Computed values

r2SCAN+U, with HSE06's ε∞ run on NaMnF3 (Pnma) finished: highest zone-centre vibrational frequency including the LO shift = 502 cm⁻¹
r2SCAN+rVV10 run on CaNb2O4 (Pbcm, No. 57) finished: atomic volume = 12.5 A^3/atom; vs measured: volume = 12.55 Å³/atom (diffraction)
r2SCAN+rVV10 run on TeSe2 (R-3m, No. 166) finished: heat of formation = 0.01 eV atom⁻¹
HSE06 run on RaPrCuS3 (Cmcm, No. 63) (remark: 4f levels left out) finished: calculated smallest direct gap = 2.34 eV
r2SCAN+rVV10 run on Mg6Se7 (P-3m1) finished: heat of formation = -1.32 eV atom⁻¹
r2SCAN run on Y2Si7O2 (R-3m) finished: heat of formation = -1.25 eV atom⁻¹
r2SCAN+U run on Be2Fe2GeSiO8 (R3) finished: atomic volume = 11.1 A^3/atom
strained cells' stresses (r2SCAN+rVV10) run on BaHgCdSb2 (Pnma, No. 62), temperature: 600, bands: hse06, carriers: electrons, doping: 19 finished: longitudinal elastic stiffness given to AMSET = 67 GPa
r2SCAN+rVV10 run on TaOBr3 (P42/mnm, No. 136) finished: G-modulus = 17 GPa, E = 42 GPa
r2SCAN run on Li2Cu7NbV2Te12 (Cmm2, No. 35), (001) surface finished: specific surface energy = 0.05 J m⁻²
r2SCAN run on Pd5Cd2In2 (I4/mmm, No. 139) finished: heat of formation = -0.51 eV atom⁻¹
Boltzmann equation in r2SCAN+rVV10, with S's mass set to 79 run on SnSeS (P-3m1, No. 164), temperature: 300, mass of: S, mass: 79.0 finished: orientation-averaged phonon thermal conductivity at room temperature from the Boltzmann transport equation using r²SCAN and a modified mass for one element = 7.27 W m⁻¹ K⁻¹, r2SCAN Boltzmann-transport lattice thermal conductivity κl along the best-conducting direction at room temperature after mass substitution on one element = 10.39 W m⁻¹ K⁻¹, lattice thermal conductivity along the least conductive direction at room temperature (BTE, r2SCAN, one element's atomic mass modified) = 1.03 W m⁻¹ K⁻¹, lattice thermal conductivity anisotropy κ_max/κ_min at room temperature with one element's mass changed (BTE, r2SCAN) = 10.08, mean phonon thermal conductivity of the isotopically pure crystal at room temperature from the Boltzmann transport equation in r2SCAN, with the mass of one element altered = 7.40 W m⁻¹ K⁻¹, mean relative phonon linewidth at room temperature (BTE, r2SCAN, one element's mass changed) = 1.52 %
r2SCAN run on ordered IrSn1.75Ge0.25 (P-43m, No. 215), (221) surface finished: specific surface energy = 0.92 J m⁻²
phonons alone in r2SCAN, at 300 K run on PrAg2Al3 (P6/mmm, No. 191) finished: electronic mean free path ℓ at room temperature calculated with r²SCAN = 12.3 nm
r2SCAN run on Ti2GaN MAX phase, spin-orbit: if heavy finished: ωln = 28.2 meV, product λ⟨ω²⟩ of EPC constant and mean square phonon frequency in r2SCAN, with any SOC correction = 414 meV²
HSE06+D3 run on AgNO3 (P212121, No. 19) finished: heat of formation = -0.22 eV atom⁻¹; vs measured: AgNO3 (Pbca): formation enthalpy = -124.4 kJ/mol (298 K)
r2SCAN+U run on triclinic perovskite BiNiO3 finished: G-modulus = 66 GPa, E = 170 GPa
r2SCAN+rVV10 run on Sn2TeI2 (R-3m) finished: mass per unit volume = 5.54 g/cm3, energy above the lowest-energy combination of other phases = 13 meV per atom, E_coh = 2.88 eV atom⁻¹
r2SCAN+rVV10 run on Be3Al2GeSe4 (C2, No. 5) finished: mass per unit volume = 4.00 g/cm3, energy above the lowest-energy combination of other phases = 100 meV per atom, E_coh = 4.04 eV atom⁻¹
r2SCAN run on ZnRh2Se4 (Fd-3m, No. 227), temperature: 300 finished: lattice thermal conductivity along the most conductive direction at room temperature (BTE, r2SCAN) = 14.00 W m⁻¹ K⁻¹, lattice contribution to the thermal conductivity at room temperature (directional average, single isotope per element, r2SCAN + BTE) = 14.36 W m⁻¹ K⁻¹, fractional four-phonon contribution to the inverse lifetime of heat-carrying phonons at room temperature from Boltzmann transport theory at the r2SCAN level = 4.6 %, mean free path above which phonons carry half of the heat at room temperature (Boltzmann transport, r²SCAN) = 130.5 nm, aa component of the lattice thermal conductivity tensor at room temperature (BTE with r2SCAN force constants) = 14.00 W m⁻¹ K⁻¹, κL along b at room temperature (r2SCAN, phonon BTE) = 14.00 W m⁻¹ K⁻¹
r2SCAN+U run on NiV(PO4)2 (P21/m, No. 11) finished: bulk modulus K = 73 GPa
r2SCAN run on Au2Zn3 (I4/mmm, No. 139) finished: heat of formation = -0.20 eV atom⁻¹
r2SCAN run on SbB3O6 (C2, No. 5) finished: net magnetic moment μ = 0.00 μB per atom
r2SCAN run on LaGaTeO6 (P312) finished: G-modulus = 60 GPa, E = 158 GPa
PBEsol, with the gap widened to HSE06's run on ZrPdSn (F-43m) finished: electronic part of the relative permittivity after widening the bandgap to that of HSE06 = 18.9, ε_static (Eg widened to the HSE06 value) = 23.0
Boltzmann equation in r2SCAN, with Be's mass set to 24.3 run on MgBeSe2 (I-42d), temperature: 300, grain: 20, mass of: Be, mass: 24.3 finished: share of κ_lat due to interband phonon tunnelling at room temperature (r2SCAN, Boltzmann equation, mass substitution on one element) = 0.87 %, four-phonon scattering fraction for heat-carrying modes at room temperature from the Boltzmann transport equation with r2SCAN and an altered atomic mass for one element = 7.5 %, mean free path Λ50 at which the normalized cumulative κ_lat reaches 0.5 (r²SCAN BTE, one element's mass modified, T = 300 K) = 90.8 nm, a-axis lattice thermal conductivity κ_lat at room temperature with mass substitution on one element (r2SCAN, phonon BTE) = 17.75 W m⁻¹ K⁻¹, phonon thermal conductivity along the b axis at room temperature from r²SCAN Boltzmann transport calculations with the mass of one atomic species modified = 17.75 W m⁻¹ K⁻¹, κL along c at room temperature (r2SCAN BTE, mass of one atomic species changed) = 15.93 W m⁻¹ K⁻¹
r2SCAN+rVV10 run on K2Cu3O2Cl (R-3m, No. 166) finished: bulk modulus K = 31 GPa
r2SCAN run on Sc3C4 (P4/m, No. 83), (100) surface finished: specific surface energy = 1.39 J m⁻²
anisotropic Eliashberg theory in r2SCAN run on Tc4GeSi (P4/mmm) finished: r2SCAN superconducting critical temperature from the anisotropic Eliashberg equations = 1.4 K
r2SCAN run on cubic K2SiF6 finished: net magnetic moment μ = 0.00 μB per atom
r2SCAN run on Zr3Nb2Ir3 (P63/mcm, No. 193) finished: logarithmic average phonon frequency ω_log in r2SCAN = 14.9 meV, clean-limit London penetration depth (r2SCAN) = 71 nm, ξ_clean (r²SCAN) = 187 nm, superconducting gap variation over the Fermi surface (r2SCAN) = 50 %, twice the first moment of the Eliashberg function α²F(ω) in r2SCAN = 153 meV²
r2SCAN run on LuMgHf2N4 (I-4m2, No. 119) finished: net magnetic moment μ = 0.00 μB per atom